First-principles data

Crystal	Space group	System	Theory	Result	expt.
TbBiCu2O2S2	P4mm, No. 99	-	HSE06	density 7.83 g/cm3	-
Sn	Pm-3m	-	r2SCAN+rVV10	V/N 28.1 Å3/atom	Sn (I41/amd): volume 27.06 Å³/atom (298 K, diffraction)
Li2HgAl2S5	Cm, No. 8	-	r2SCAN	density 3.39 g/cm3; energy above the lowest-energy combination of other phases 38 meV/atom; cohesive energy 3.75 eV per atom	-
YBe2	P6/mmm, No. 191	(10-11) facet	r2SCAN	surface energy σ 1.01 J m-2	-
GaTi2Sn8TaO16	C222, No. 21	-	r2SCAN+U	density 5.89 g/cm3	-
Zn17Zr18N36	P3m1, No. 156	-	r2SCAN	bulk modulus 183 GPa	-
Na2Sc3Mg3B10	P3m1, No. 156	-	r2SCAN+rVV10	enthalpy of formation -0.49 eV per atom	-
AsO	P3m1, No. 156	-	r2SCAN+rVV10	theoretical band gap 3.61 eV	-
Bi2Sn3Se6	R-3m, No. 166	-	r2SCAN+rVV10	total magnetic moment per atom 0.00 μ_B/atom	-
HgTiO3	R-3c, No. 167	-	r2SCAN	density 8.62 g/cm3; energy above the lowest-energy combination of other phases 73 meV/atom; cohesive energy 4.82 eV per atom	-
CsCu5O3	P-3m1, No. 164	(0001) facet	r2SCAN+U+rVV10	surface energy σ 0.24 J m-2	-
Ba2O	P4/nmm, No. 129	-	r2SCAN+rVV10	density 3.94 g/cm3; energy above the lowest-energy combination of other phases 52 meV/atom; cohesive energy 4.27 eV per atom; density of states at the Fermi level 0.36 per eV per atom	-
Zr7Sn2N6	P-3m1	-	r2SCAN	V/N 14.3 Å3/atom	-
Gd2MoO6	C2/c, No. 15	-	r2SCAN	V/N 13.2 Å3/atom	-
Tb3Mg2B4	P-3m1, No. 164	-	r2SCAN+rVV10	V/N 16.8 Å3/atom	-
MnAl3As4	P-43m	-	r2SCAN	enthalpy of formation -0.47 eV per atom	-
NdMgGa2	I41/amd	-	r2SCAN	density 5.74 g/cm3; energy above the lowest-energy combination of other phases 29 meV/atom; density of states at the Fermi level 0.43 per eV per atom	-
RbAg6Cl12	R-3, No. 148	-	r2SCAN+rVV10	rigidity modulus 7 GPa; Young's modulus E 20 GPa	-
Ba10V6O25	P-6	-	HSE06	theoretical band gap 3.85 eV	-
CdZn2Sn3N6	P2_1, No. 4	-	r2SCAN+rVV10	V/N 14.0 Å3/atom	-
CaMgPt6	Fm-3m, No. 225	B in an interstitial position	r2SCAN	Eb of one added B atom 1.53 eV; relaxation volume Ω_rel of an interstitial boron atom 10.2 Å³; M_tot(host cell + one B atom) − M_tot(host cell) 0.00 Bohr magnetons	-
Pt4CuAl	Cmmm, No. 65	-	r2SCAN	rigidity modulus 79 GPa; Young's modulus E 212 GPa	-
Rb2HgCd2Te4	Ibam, No. 72	-	an optimally tuned hybrid with spin-orbit coupling	theoretical band gap 2.16 eV	-
BaSc4Ir3Cu	P4/nmm, No. 129	(001) facet	r2SCAN	work function φ 2.31 eV	-